DFT results

1. Mg2TlAlI8 (Cmmm): DFT-PBEsol harmonic mean of the directional hole effective masses 0.471 m0
2. Cu2PbPAs (P4mm): DFT-PBE atomic volume 21.4 Å^3/atom
3. cubic spinel Cd2SnO4: SevenNet-l3i5 (machine-learned potential) formation energy from the elements -1.22 eV/atom
4. Li2P3 (C2/m): DFT (LDA) conduction-band effective mass 0.30 m0
5. HfZr2TiN4 (P2/m), (001) biaxial strain, ε = +1.2%: DFT-PBEsol density of states within about 0.2 eV of the Fermi energy 0.378 states/eV per atom, strain energy per atom 4.305 meV/atom, ⟨σ_∥⟩ (tension positive) 5.309 GPa
6. Ba2ZrPbO6 (Fm-3m): LAK conduction-band effective mass 0.37 m0
7. NaSr2AsCl2 (P-6m2): MACE-MPA-0 (machine-learned potential) softest optical mode frequency at q = 0 (negative if unstable) 32.94 cm-1
8. hexagonal Ge2Sb2Te5 (P-3m1), -3% biaxial strain in the (0001) plane: DFT (LDA) calculated E_gap 0.00 eV [lab value: unstrained Ge2Sb2Te5 (hexagonal, P-3m1): optical gap = 0.5 eV]
9. CrTaS2Se2 (P3m1), (0001) biaxial strain, ε = +0.75%: DFT (LDA) atomic volume 17.9 Å^3/atom
10. δ-TiH2 (Fm-3m), +1.2% uniaxial strain along [111]: DFT (LDA) calculated E_gap 0.00 eV [lab value: unstrained TiH2 (Fm-3m): band gap = 0 eV (metallic, no gap)]
11. NiMn2Se4 (Fd-3m), +0.75% axial strain in the [001] direction: DFT-PBE (remark: doubtful) atomic volume 19.5 Å^3/atom
12. AuAg3In (R3m), (0001) biaxial strain, ε = -1.5%: SevenNet-l3i5 (machine-learned potential) atomic volume 19.0 Å^3/atom